Calculated properties

Task: estimate the MACE-MPA-0 (machine-learned potential) result for a neutral strontium vacancy defect (VSr) in Pt2SrZr2 in I4/mmm (25-atom simulation cell, with respect to the elemental phases).
Answer: formation energy 2.4 eV

Task: estimate the vdW-DF3-opt1 result for an In4Sc4Y5(1 0 1) slab in I4/m (8.8 Å thin film) (remark: doubtful: it includes the strain energy of another functional's geometry).
Answer: surface energy 1.3 J/m2

Q: What does rev-vdW-DF2 give for a neutral lanthanum vacancy defect (VLa) in La2P4PtRh3 in C222 (30-atom simulation cell)?
A: The density of states within about 0.4 eV of the Fermi level is 0.539 states/eV per atom.

Task: estimate the r2SCAN+rVV10 result for S substituting for O (site 1 of 3) in Ba5Co5O14 in P-3m1 (1 in 14).
Answer: net spin moment of the cell 11 μB and largest spin moment on one atom 2.903 μB

Task: estimate the LDA result for CdO in Pm-3n.
Answer: calculated gap between filled and empty levels 0.179 eV

Task: estimate the HISS result for a CoO6SeSr(11-20) slab in P312 (9.7 Å thin film) (remark: doubtful: this k-mesh is coarse for a metal).
Answer: ionization energy 8.6 eV

Task: estimate the HSE06 result for As4BeCdGe2 in I-4.
Answer: calculated band gap 1.0 eV

Q: What does PBEsol give for a neutral silicon vacancy defect (VSi) in GaPtSi in F-43m (48-atom simulation cell, with respect to the elemental phases) (remark: doubtful)?
A: The formation energy is 1.3 eV.

Task: estimate the MS0 result for a neutral indium vacancy defect (VIn) (site 6 of 6) in AsIn6N5 in P3m1 (36-atom simulation cell) (remark: doubtful: the moment doesn't fit the electron count, so bands are partly filled on this k-mesh).
Answer: net spin moment of the cell 1.747 μB and largest spin moment on one atom 0.395 μB

Q: What does HISS give for the (100) surface of Mg2Cd3Te5 in Imm2 (4.6 Å film)?
A: The electron affinity is 3.0 eV.

Task: estimate the HSEsol result for Cu2GeS3 in Imm2.
Answer: density of states within about 0.4 eV of the Fermi level 0.018 states/eV per atom

Q: What does HSE06 give for phi-AgIn2 in I4/mcm?
A: The calculated band gap is 0.0 eV.
As measured, it has a band gap of 0 eV (C16, a metal, no gap).

Task: estimate the HISS result for an Au2GaSb(1 1 0) slab in I-42d (8.0 Å thin film).
Answer: density of states within about 0.2 eV of the Fermi level 0.369 states/eV per atom

Q: What does r²SCAN give for a neutral Sc vacancy in Sc2ZrS3 in P63/mmc (36-atom cell, from the pure elements)?
A: The formation energy is 0.9 eV.

Q: What does LDA (VWN) give for an AlMn(1 1 0) slab in Pm-3m (18.5 Å thin film)?
A: The density of states within about 0.2 eV of the Fermi level is 1.087 states/eV per atom, the spin polarisation near the Fermi level is -56.29 % and the largest spin moment on one atom is 3.316 μB.

Q: What does r²SCAN give for Fe5PdPt in Cm?
A: The calculated band gap is 0.0 eV.

Task: estimate the r²SCAN result for the (100) surface of LaNiCuSi2 in I-4m2 (6.1 Å film).
Answer: mean distance to the nearest neighbour 2.454 Å, distance between the film's outermost nuclei 4.331 Å and shortest distance between two atoms 2.255 Å

Task: estimate the r2SCAN-L result for In substituting for Mg in MgZnSe2 in I-42d (1 in 8).
Answer: calculated widest gap near the Fermi level 1.703 eV and calculated gap between filled and empty levels 0.000 eV

Task: estimate the PBEsol result for a gallium-for-magnesium substitution (GaMg) in ordered Mg0.5Zn0.5S in P-4m2 (site fraction 1/8).
Answer: net spin moment of the cell 0.926 μB and largest spin moment on one atom 0.225 μB

Q: What does PBEsol give for a cadmium-for-germanium substitution (CdGe) in chalcopyrite GeMgP2 (site fraction 1/8)?
A: The substitution energy is 2.0 eV.

Task: estimate the LDA result for a neutral tantalum vacancy defect (VTa) (site 1 of 2) in SSe9Sn3Ta2 in P3m1 (45-atom simulation cell, with respect to the elemental phases) (remark: doubtful: it includes the strain energy of another functional's geometry).
Answer: formation energy 3.0 eV

Q: What does LAK give for NiRhV6 in Pm-3?
A: The calculated band gap is 0.0 eV.

Task: estimate the r²SCAN result for Au3Ba3Ge2In6Si in Fmm2.
Answer: volume 26 Å³/atom

Task: estimate the MS0 result for SSiTe in P21/c.
Answer: mean electron effective mass 0.59 m_e

Task: estimate the PBEsol result for CsTe in Pbam.
Answer: lattice constant a 6.030 Å, lattice constant b 11.40 Å, lattice constant c 4.974 Å, density 5.062 g/cm³, mean distance to the nearest neighbour 3.263 Å and mean distance from Cs to its 11 nearest neighbours 3.900 Å
As measured, CsTe (Pbam) has a = 6.128 Å (powder, Rietveld refinement, on the paper's own axes).

Task: estimate the TPSSh result for alpha-P3N5 in C2/c.
Answer: calculated widest gap near the Fermi level 4.670 eV and calculated gap between filled and empty levels 4.670 eV
In experiments on P3N5 (amorphous), the optical gap is 5.1 eV (film, approximate value).

Task: estimate the r²SCAN result for the (001) surface of Eu5Pd2 in C2/c (7.6 Å film).
Answer: net magnetic moment 5.3 μB/atom

Q: What does LDA give for a neutral arsenic-on-phosphorus antisite defect (AsP) in ordered InP0.25As0.5Sb0.25 in P-42m (32-atom simulation cell, with respect to the elemental phases) (remark: doubtful: it includes the strain energy of another functional's geometry)?
A: The formation energy is -0.1 eV.

Task: estimate the r2SCAN+SOC result for ordered Ag3In0.5Al0.5 in R-3.
Answer: density of states within about 0.4 eV of the Fermi level 0.264 states/eV per atom

Q: What does PBEsol give for FeMgPtRh in F-43m?
A: The net magnetic moment is 1.0 μB/atom.

Q: What does PBEsol give for a neutral yttrium vacancy defect (VY) (14-fold site) in Co4GaY4 in C2/m (27-atom simulation cell)?
A: The mean outward shift of the defect site's first shell of neighbours is -0.012 Å and the largest shift of a host atom is 0.210 Å.

Q: What does HISS+SOC give for an AuLa3S6(1 1 0) slab in P-1 (14.2 Å thin film) (remark: doubtful: it includes the strain energy of another functional's geometry)?
A: The surface energy is 0.6 J/m2.